Calculated properties

Compound & Symmetry & Theory & Remark & ΔH_f [eV/atom] & lab value \\
\hline
CsCl-type FeAl & - & vdW-DF2 & - & -0.33 & formation enthalpy -50 kJ/mol (thermochemical measurement) \\
Ba3Zr2S7 & P42/mnm & vdW-DF2 & - & -2.11 & - \\
rock-salt ZrN & Fm-3m & vdW-DF3-opt2 & - & -1.98 & formation enthalpy -365.3 kJ/mol, or -1.893 eV/atom (298 K, NIST-JANAF thermochemical tables) \\
cubic NaH & Fm-3m & PBE0 & - & -0.24 & formation enthalpy -56.6 kJ/mol (NaCl type, 298 K) \\
orthorhombic Cs₂HgSn₃S₈ & P2₁2₁2₁ & B3LYP & it relaxed far from the starting structure & -0.69 & - \\
β-tungsten oxide (W₁₀O₂₉) & - & r²SCAN+U & - & -2.18 & formation enthalpy -16200 kJ/mol for W20O58 (monoclinic) \\
Cu2ZnSnSe4 & I-42m & optB88-vdW & - & -0.39 & Cu2ZnSnSe4 (I-4): formation enthalpy -392 kJ/mol (calorimetry of direct synthesis from the elements) \\
hexagonal PtPb & - & r²SCAN+rVV10, corrected for spin-orbit coupling & - & -0.21 & formation enthalpy -69 kJ/mol (give or take 0.034, by direct synthesis calorimetry) \\
wurtzite AgI & - & revPBE & - & -0.29 & formation enthalpy -61.8 kJ/mol, or -0.32 eV/atom (iodargyrite, 298 K) \\
orthorhombic CsGdHgSe₃ & Cmcm & DFT (r2SCAN) & - & -1.45 & - \\
orthorhombic BaMnF₄ & Cmc2₁ & DFT (LDA) & - & -3.19 & - \\
Ta2NiS5 & Cmcm & revPBE+D3 & - & -0.96 & - \\
β-FeSO₄ & - & r²SCAN0 & - & -1.74 & FeSO4 (phase not stated): formation enthalpy -928.4 kJ/mol (298 K) \\
MgNi3C & Pm-3m & LAK & - & 0.00 & - \\
NdGaO3 & Pnma & r²SCAN+D4 & - & -2.99 & - \\
Heusler Ni₂NbGa & Fm-3m & PET-OMat (a learned potential that was trained on PBE), at its own relaxed structure and not DFT's & - & -0.34 & - \\
NaMgF3 & Pnma & B3LYP & - & -3.55 & formation enthalpy -1716 kJ/mol, or -3.557 eV/atom (298 K) \\
GaAs & - & revTPSS & - & -0.31 & formation enthalpy -17 kcal/mol, or -0.369 eV/atom (298 K) \\
tetragonal Fe₂As & P4/nmm & BLYP & - & 0.06 & - \\
orthorhombic LiFePO₄ & Pnma & PBE+D3 & D3 may have made this false & -2.00 & formation enthalpy -1616 kJ/mol (triphylite, 298 K) \\
fluorite-type CoSi₂ & Fm-3m & rVV10 & - & -0.34 & formation enthalpy -24.6 kcal/mol (298 K) \\
K2AgVS4 & Fddd & vdW-DF-cx & - & -0.99 & - \\
scheelite SrWO₄ & I4₁/a & BEEF-vdW, with its ensemble's spread & - & -2.75 & formation enthalpy -393 kcal/mol (298 K) \\
B2 CoAl & Pm-3m & DFT (r2SCAN) & - & -0.54 & formation enthalpy -110 kJ/mol, or -0.56 eV/atom (thermochemical measurement) \\
skutterudite CeOs₄P₁₂ & - & revTPSS & - & -0.61 & - \\
pyrite-type PtAs₂ & - & r²SCAN+rVV10 & - & -0.60 & formation enthalpy -176 kJ/mol (give or take 0.051, at 298 K, from decomposition pressures by torsion effusion) \\
wurtzite CdS & P63mc & r²SCAN+rVV10 & - & -0.79 & formation enthalpy -161.9 kJ/mol (single crystal, 298 K) \\
orthorhombic RbCuZrS₃ & Cmcm & DFT (r2SCAN) & - & -1.50 & - \\
monoclinic Ag₇PbP₃S₁₂ & P2₁/c & HSE06+D3 & - & -0.29 & - \\
MgS & F-43m & r²SCAN+rVV10 & - & -1.64 & MgS (Fm-3m): formation enthalpy -346 kJ/mol (298.15 K) \\
alpha-ZrW₂O₈ & - & B3LYP & - & -2.76 & - \\
monoclinic Y₂Mo₄O₁₅ & P2₁/c & BEEF-vdW & - & -2.48 & - \\